DFT results

CoZnO3 (R-3), [0001] axis strained uniaxially by -1%
functional: DFT (PBEsol)
mean ε_trans: 0.280 %

1T-PdSe2 (P-3m1)
functional: rVV10
crystal density: 6.950 g/cm3
average nearest-neighbor distance: 2.579 angstrom
lattice constant a: 3.832 angstrom
unit-cell edge length c: 4.966 angstrom
minimum nearest-neighbour distance for Pd: 2.579 angstrom
experiment: PdSe2 (distorted pyrite-type orthorhombic, Pbca): density = 6.77 g/cm³

SiGe (P-6m2)
functional: HSE06@PBE
computed direct band gap: 1.310 eV

Cu2FeSnS4 (Fmm2), +0.5% uniaxial strain along [100]
functional: DFT (PBEsol)
magnetic moment per atom: 0.00 μ_B/atom

InAlO3 (R3c), +2.25% biaxial strain parallel to (0001)
functional: DFT (PBEsol)
computed bandgap: 2.15 eV

WMoAl10 (P312), uniaxially strained by +2% along [11-20], zero transverse strain
functional: DFT (PBEsol)
average nearest-neighbor distance: 2.744 angstrom
minimum distance from Mo to its nearest neighbors: 2.739 angstrom
d_max from Mo to its first coordination shell: 2.861 angstrom

K2TlIn (F-43m), [110] axis strained uniaxially by -1.6%
functional: DFT (PBE)
V/N: 34.3 Å3/atom

Sc2FeO3S (P-6m2), no spin
functional: DFT (PBEsol)
computed bandgap: 0.00 eV

SnHg2Se2Te (Immm)
functional: MACE-MPA-0 (machine-learned potential)
bulk modulus: 48 GPa

W3MoO12 (R-3), -1% biaxial strain in the (11-20) plane
functional: DFT (PBE)
remark: doubtful
electron band mass: 0.24 mₑ

LiYS2 (R-3m)
functional: DFT (PBEsol)
V/N: 19.6 Å3/atom

Fe2PtNi (Pmmm), +0.8% biaxial strain in the (010) plane
functional: WC
average DOS within approximately ±0.2 eV of the Fermi level: 0.634 states/eV per atom
average Fermi velocity: 3.969 10⁵ m/s
spin polarization near EF: -42.21 %
maximum local spin moment: 2.663 μB

CoSi2 (P6/mmm)
functional: DFT (PBEsol)
crystal density: 5.253 g/cm3
average nearest-neighbor distance: 2.411 angstrom
lattice constant a: 4.123 angstrom
unit-cell edge length c: 2.471 angstrom
minimum nearest-neighbour distance for Co: 2.471 angstrom
experiment: CoSi2 (fluorite, Fm-3m): density = 4.94 g/cm³ (pycnometry)

TaMoSe4 (P-6m2)
functional: rev-vdW-DF2
remark: doubtful: it includes the strain energy of another functional's geometry
formation enthalpy: -0.72 eV per atom

YInGa4N6 (Cm), +2.4% biaxial strain parallel to (010)
functional: DFT (PBE)
V/N: 13.7 Å3/atom

Sn (Fm-3m)
functional: DFT (PBE)
crystal density: 7.039 g/cm3
average nearest-neighbor distance: 3.409 angstrom
lattice constant a: 4.820 angstrom
mean Sn-site bond distance (CN = 12): 3.409 angstrom
experiment: Sn (white tin, I41/amd): density = 7.29 g/cm³ (288 K)

α-Mn2O3 (Ia-3), [001] axis strained uniaxially by -0.75%
functional: MACE-MPA-0 (machine-learned potential)
energy difference ΔE with respect to the unstrained lattice: 0.185 meV/atom
uniaxial stress (tension positive): -0.844 GPa

LiH (Fm-3m), [111] axis strained uniaxially by -2%
functional: DFT-LDA
remark: without LO-TO splitting
top zone-centre optical mode: 673 cm⁻¹
experiment: unstrained LiH (Fm-3m): highest zone-centre phonon = 592 cm⁻¹ (zone-centre TO phonon)

AuIn (P-3m1)
functional: TPSS
computed bandgap: 0.00 eV
experiment: AuIn (phase not stated): band gap = 0 eV (a metal, no gap)

InHF2 (P4/mmm)
functional: DFT (PBE)
V/N: 16.8 Å3/atom

SnMoS4 (Imma), at p = 1.5 GPa
functional: WC
V/N: 21.4 Å3/atom

bcc Fe
functional: DFT (PBEsol)
remark: doubtful
elastic modulus C12: 166.2 GPa
experiment: C12 = 140 GPa (α, 298 K)

PdCoNi6 (P4/mmm)
functional: DFT (PBE)
average DOS within approximately ±0.2 eV of the Fermi level: 1.368 states/eV per atom
spin polarization near EF: -74.81 %
maximum local spin moment: 1.775 μB

HfSnS2Se2, 2D form
functional: r2SCAN meta-GGA
remark: doubtful
ionisation energy: 6.32 eV